Calculated properties

When diamond-cubic Ge is calculated with PET-OMAD-S (machine-learned potential), the mean atomic volume is 23 Å³ per atom. When it is measured, the volume is 22.63 Å³/atom (diffraction).
We ran DFT-PBEsol on GaSb (I-4m2) and found that its mean atomic volume is 23 Å³ per atom.
When hexagonal close-packed Zn is calculated with DFT-PBE, the mean atomic volume is 15 Å³ per atom. Experimentally, it has a volume of 15.21 Å³/atom (diffraction).
We ran DFT-PBE on Mo6PtAl (Pm-3, cubic) and found that its mean atomic volume is 16 Å³ per atom.
We ran DFT-PBE on AlGaMgO4 (R3m, rhombohedral) and found that its mean atomic volume is 11 Å³ per atom.
When Ir2PdNiGe4 (Pm) is calculated with DFT-PBEsol, the mean atomic volume is 15 Å³ per atom.
We ran MACE-MPA-0 (machine-learned potential) on NaBa2ReO6 (Fm-3m) and found that its mean atomic volume is 15 Å³ per atom. Experiment gives it a volume of 14.18 Å³/atom (diffraction).
When RuIr (P-3m1, trigonal) is calculated with PET-MAD-S 1.6 (machine-learned potential), the mean atomic volume is 14 Å³ per atom.
We ran PET-OMat-S (machine-learned potential) on CuInSSe (Cc, monoclinic) and found that its mean atomic volume is 23 Å³ per atom.
When Hf6FeSb2 (P-62m, hexagonal) is calculated with MACE-MPA-0 (machine-learned potential), the mean atomic volume is 21 Å³ per atom.
When Ta2VC3 (Immm, orthorhombic) is calculated with PET-OMat-S (machine-learned potential), the mean atomic volume is 11 Å³ per atom.
When LiSbSe2 (P2_1/m, monoclinic) is calculated with DFT-PBE, the mean atomic volume is 25 Å³ per atom.
We ran DFT (LDA) on InGa4P2Sb3 (Imm2) and found that its mean atomic volume is 26 Å³ per atom.
We ran DFT-PBEsol on B20-type MnGe and found that its mean atomic volume is 13 Å³ per atom.
When monoclinic Ag2CO3 is calculated with DFT-PBEsol, the mean atomic volume is 12 Å³ per atom. As measured, it has a volume of 12.57 Å³/atom (diffraction).
When ScInGa2O6 (R3, rhombohedral) is calculated with DFT (r2SCAN), the mean atomic volume is 11 Å³ per atom.